{"compound": "InScS3", "space_group": "Cmc21", "method": "Boltzmann equation in r²SCAN+rVV10", "proportion of κL due to wave-like phonon tunnelling at 300 K (Boltzmann equation, r2SCAN) [%]": 2.27, "lattice thermal conductivity anisotropy ratio κ_max/κ_min at 300 K (BTE, r2SCAN)": 5.82, "vdW-corrected r2SCAN phonon thermal conductivity κph in the direction of poorest heat conduction at 300 K [W/mK]": 1.40, "mode-averaged phonon linewidth normalized by frequency at 300 K in r2SCAN with van der Waals corrections [%]": 1.8, "lattice thermal conductivity (κxx + κyy + κzz)/3 at 300 K (r2SCAN, BTE) [W/mK]": 5.16}
{"compound": "YScO2(O2)", "space_group": "Cm", "method": "Boltzmann equation in r²SCAN", "proportion of κL due to wave-like phonon tunnelling at 300 K (Boltzmann equation, r2SCAN) [%]": 1.82, "lattice thermal conductivity anisotropy ratio κ_max/κ_min at 300 K (BTE, r2SCAN)": 1.24, "lowest principal lattice thermal conductivity at 300 K from the phonon Boltzmann equation with r2SCAN force constants [W/mK]": 11.11, "mean relative spectral width of the phonon modes at 300 K from Boltzmann transport theory at the r²SCAN level [%]": 1.57, "orientationally averaged κ_lat at 300 K from r2SCAN [W/mK]": 12.3}
{"compound": "Ru2Sn3", "space_group": "Pbcn", "method": "Boltzmann equation in r²SCAN", "proportion of κL due to wave-like phonon tunnelling at 300 K (Boltzmann equation, r2SCAN) [%]": 28.15, "mean relative spectral width of the phonon modes at 300 K from Boltzmann transport theory at the r²SCAN level [%]": 1.74}
{"compound": "LaSbO4", "space_group": "P21/c", "method": "Boltzmann equation in r²SCAN", "proportion of κL due to wave-like phonon tunnelling at 300 K (Boltzmann equation, r2SCAN) [%]": 9.53, "lattice thermal conductivity anisotropy ratio κ_max/κ_min at 300 K (BTE, r2SCAN)": 1.71, "lowest principal lattice thermal conductivity at 300 K from the phonon Boltzmann equation with r2SCAN force constants [W/mK]": 3.07, "mean relative spectral width of the phonon modes at 300 K from Boltzmann transport theory at the r²SCAN level [%]": 2.06, "orientationally averaged κ_lat at 300 K from r2SCAN [W/mK]": 4.38}
{"compound": "zinc blende CdS", "method": "Boltzmann equation in r²SCAN", "proportion of κL due to wave-like phonon tunnelling at 300 K (Boltzmann equation, r2SCAN) [%]": 0.69, "lattice thermal conductivity anisotropy ratio κ_max/κ_min at 300 K (BTE, r2SCAN)": 1.00, "lowest principal lattice thermal conductivity at 300 K from the phonon Boltzmann equation with r2SCAN force constants [W/mK]": 15.20, "mean relative spectral width of the phonon modes at 300 K from Boltzmann transport theory at the r²SCAN level [%]": 0.80, "lattice thermal conductivity (κxx + κyy + κzz)/3 at 300 K (r2SCAN, BTE) [W/mK]": 15.20, "lab value": "CdS (hexagonal, P63mc): thermal conductivity = 15.9 W/(m K) (single crystal, 298 K)"}
{"compound": "CuHg2BSe4", "space_group": "I-4", "method": "Boltzmann equation in r²SCAN", "proportion of κL due to wave-like phonon tunnelling at 300 K (Boltzmann equation, r2SCAN) [%]": 14.52, "mean relative spectral width of the phonon modes at 300 K from Boltzmann transport theory at the r²SCAN level [%]": 4.50}
{"compound": "CdCu2GeSe3S", "space_group": "Cm", "method": "Boltzmann equation in r²SCAN", "proportion of κL due to wave-like phonon tunnelling at 300 K (Boltzmann equation, r2SCAN) [%]": 2.60, "lattice thermal conductivity anisotropy ratio κ_max/κ_min at 300 K (BTE, r2SCAN)": 1.21, "lowest principal lattice thermal conductivity at 300 K from the phonon Boltzmann equation with r2SCAN force constants [W/mK]": 3.64, "mean relative spectral width of the phonon modes at 300 K from Boltzmann transport theory at the r²SCAN level [%]": 3.57, "lattice thermal conductivity (κxx + κyy + κzz)/3 at 300 K (r2SCAN, BTE) [W/mK]": 3.99}
{"compound": "InSiSe3", "space_group": "P-31m", "method": "Boltzmann equation in r²SCAN+rVV10", "proportion of κL due to wave-like phonon tunnelling at 300 K (Boltzmann equation, r2SCAN) [%]": 3.58, "κL,max/κL,min (r2SCAN+vdW, 300 K)": 2.76, "lowest principal lattice thermal conductivity at 300 K from the phonon Boltzmann equation with r2SCAN force constants [W/mK]": 1.54, "mode-averaged phonon linewidth normalized by frequency at 300 K in r2SCAN with van der Waals corrections [%]": 1.8, "lattice thermal conductivity (κxx + κyy + κzz)/3 at 300 K (r2SCAN, BTE) [W/mK]": 3.35}
{"compound": "RuCa4O6", "space_group": "R-3c", "method": "Boltzmann equation in r²SCAN", "proportion of κL due to wave-like phonon tunnelling at 300 K (Boltzmann equation, r2SCAN) [%]": 12.00, "mean relative spectral width of the phonon modes at 300 K from Boltzmann transport theory at the r²SCAN level [%]": 2.10}
{"compound": "ZnTe", "space_group": "F-43m", "method": "Boltzmann equation in r²SCAN+rVV10", "proportion of κL due to wave-like phonon tunnelling at 300 K (Boltzmann equation, r2SCAN) [%]": 0.72, "lattice thermal conductivity anisotropy ratio κ_max/κ_min at 300 K (BTE, r2SCAN)": 1.00, "lowest principal lattice thermal conductivity at 300 K from the phonon Boltzmann equation with r2SCAN force constants [W/mK]": 20.38, "mean relative spectral width of the phonon modes at 300 K from Boltzmann transport theory at the r²SCAN level [%]": 1.07, "average κ_lat (r2SCAN+vdW, 300 K) [W/mK]": 20.4, "lab value": "thermal conductivity = 18 W/(m K) (300 K)"}
{"compound": "W5N6", "space_group": "P63/mcm", "method": "Boltzmann equation in r²SCAN", "proportion of κL due to wave-like phonon tunnelling at 300 K (Boltzmann equation, r2SCAN) [%]": 1.35, "mean relative spectral width of the phonon modes at 300 K from Boltzmann transport theory at the r²SCAN level [%]": 0.24}
{"compound": "NdSc(PO4)2", "space_group": "I-4m2", "method": "Boltzmann equation in r²SCAN", "proportion of κL due to wave-like phonon tunnelling at 300 K (Boltzmann equation, r2SCAN) [%]": 11.01, "lattice thermal conductivity anisotropy ratio κ_max/κ_min at 300 K (BTE, r2SCAN)": 1.06, "lowest principal lattice thermal conductivity at 300 K from the phonon Boltzmann equation with r2SCAN force constants [W/mK]": 3.88, "mean relative spectral width of the phonon modes at 300 K from Boltzmann transport theory at the r²SCAN level [%]": 2.53, "lattice thermal conductivity (κxx + κyy + κzz)/3 at 300 K (r2SCAN, BTE) [W/mK]": 3.97, "average lattice thermal conductivity at 300 K for a grain size of 20 nm (r2SCAN) [W/mK]": 2.44}
{"compound": "zircon-type VScO4", "method": "Boltzmann equation in r²SCAN", "proportion of κL due to wave-like phonon tunnelling at 300 K (Boltzmann equation, r2SCAN) [%]": 19.33, "lattice thermal conductivity anisotropy ratio κ_max/κ_min at 300 K (BTE, r2SCAN)": 1.06, "lowest principal lattice thermal conductivity at 300 K from the phonon Boltzmann equation with r2SCAN force constants [W/mK]": 3.77, "mean relative spectral width of the phonon modes at 300 K from Boltzmann transport theory at the r²SCAN level [%]": 3.92, "lattice thermal conductivity (κxx + κyy + κzz)/3 at 300 K (r2SCAN, BTE) [W/mK]": 3.91, "average lattice thermal conductivity at 300 K for a grain size of 20 nm (r2SCAN) [W/mK]": 3.03}
{"compound": "SrY2O4", "space_group": "Pnma", "method": "Boltzmann equation in r²SCAN", "proportion of κL due to wave-like phonon tunnelling at 300 K (Boltzmann equation, r2SCAN) [%]": 10.63, "lattice thermal conductivity anisotropy ratio κ_max/κ_min at 300 K (BTE, r2SCAN)": 2.45, "lowest principal lattice thermal conductivity at 300 K from the phonon Boltzmann equation with r2SCAN force constants [W/mK]": 2.93, "mean relative spectral width of the phonon modes at 300 K from Boltzmann transport theory at the r²SCAN level [%]": 2.39, "lattice thermal conductivity (κxx + κyy + κzz)/3 at 300 K (r2SCAN, BTE) [W/mK]": 4.41, "lab value": "thermal conductivity = 7.6 W/(m K) (polycrystal, 99% dense, 300 K, laser flash with DSC heat capacity)"}
{"compound": "Cu2Ga2Te3Se", "space_group": "C2", "method": "Boltzmann equation in r²SCAN+rVV10", "proportion of κL due to wave-like phonon tunnelling at 300 K (Boltzmann equation, r2SCAN) [%]": 0.82, "lattice thermal conductivity anisotropy ratio κ_max/κ_min at 300 K (BTE, r2SCAN)": 1.06, "lowest principal lattice thermal conductivity at 300 K from the phonon Boltzmann equation with r2SCAN force constants [W/mK]": 9.77, "mean relative spectral width of the phonon modes at 300 K from Boltzmann transport theory at the r²SCAN level [%]": 1.30, "lattice thermal conductivity (κxx + κyy + κzz)/3 at 300 K (r2SCAN, BTE) [W/mK]": 9.99}
{"compound": "Pt2Ho5Te2", "space_group": "Cmce", "method": "Boltzmann equation in r²SCAN", "proportion of κL due to wave-like phonon tunnelling at 300 K (Boltzmann equation, r2SCAN) [%]": 18.00, "average frequency-normalised phonon broadening at 300 K at the r2SCAN level [%]": 2.3}